DFT results

Within PBEsol0, Si3H (space group P-3m1, No. 164) is found to have a computed smallest valence-to-conduction band gap at the same k-point of 2.837 eV.

Na2NiO2 (space group Immm) was studied in DFT-LDA, where its wavenumber of the lowest-lying optical phonon at the Brillouin zone centre (negative if imaginary) equals 151.1 cm⁻¹.

AuCu2Sn (space group P-6m2, No. 187) was studied in PET-OMat-S (machine-learned potential), where its heat of formation equals 0.05 eV/atom.

Within DFT (PBE), Cs4SnS4 (space group P-43m, No. 215) is found to have a computed smallest valence-to-conduction band gap at the same k-point of 2.170 eV.

smithsonite (ZnCO3) (space group R-3c) (at 5 GPa) was studied in DFT (PBEsol), where its computed smallest valence-to-conduction band gap at the same k-point equals 4.590 eV.

Within PBE+D3(BJ), TiReS2Se2 (space group R3m) is found to have an electronic density of states near the Fermi level (within about 0.2 eV) of 0.691 states/eV per atom.

Within SevenNet-0 (machine-learned potential), Ba2ZnS3 (space group P-6) (remark: without LO-TO splitting) is found to have a highest-frequency Γ mode without LO–TO splitting of 302 cm⁻¹.

Ta2WCN2 (space group P3m1, No. 156) was studied in MS2 (remark: doubtful: it includes the strain energy of another functional's geometry), where its heat of formation equals -0.78 eV/atom.

Cs2SiSe3 (space group C2/m, No. 12) (under +5.4% shear between [001] and [010]) was studied in HSE06 hybrid DFT, where its computed smallest valence-to-conduction band gap at the same k-point equals 3.247 eV.

HfOs2 (space group P6_3/mmc, No. 194) was studied in DFT-LDA, where its electronic density of states near the Fermi level (within about 0.4 eV) equals 0.876 states/eV per atom.

Pb2ZrGeO6 (space group Amm2, No. 38) (under biaxial strain of -3.6% in the (100) plane, other dimensions fixed) was studied in HSE06 hybrid DFT, where its computed smallest valence-to-conduction band gap at the same k-point equals 3.618 eV.

Zn3S2Se (space group P3m1, No. 156) (ε_biax = -2.4% in the (11-20) plane) was studied in GLLB-SC, where its electron effective mass equals 0.17 m_0.

Na2CuF4 (space group P2_1/c, No. 14) (ε_biax = +0.75% in the (100) plane) was studied in DFT (PBEsol), where its unit cell dimension a equals 3.282 Å, its length of lattice vector b equals 9.285 Å, its length of lattice vector c equals 5.673 Å, its theoretical density equals 3.569 g cm⁻³, its average nearest-neighbor distance equals 2.018 Å and its d_min(F–first shell) equals 1.905 Å. When Na2CuF4 (P21/c) is measured, a = 3.267 Å (single crystal, single-crystal X-ray diffraction, on the paper's own axes).

ZnO (zinc oxide) (space group P6_3mc, No. 186) was studied in SevenNet-l3i5+D3(BJ) (machine-learned potential), where its cell volume per atom equals 12.1 A^3/atom.

MgCdZn2Te4 (space group Cm, No. 8) (ε_biax = +2.25% in the (001) plane) was studied in DFT (PBE), where its hole effective mass (harmonic mean over directions) equals 0.214 m_0, its E_strain equals 5.422 meV atom⁻¹ and its direction-averaged in-plane stress σip (positive for tension) equals 1.229 GPa.

Within PBE+U, Co3MnSiO7 (space group P6_3, No. 173) is found to have a heat of formation of -1.91 eV/atom.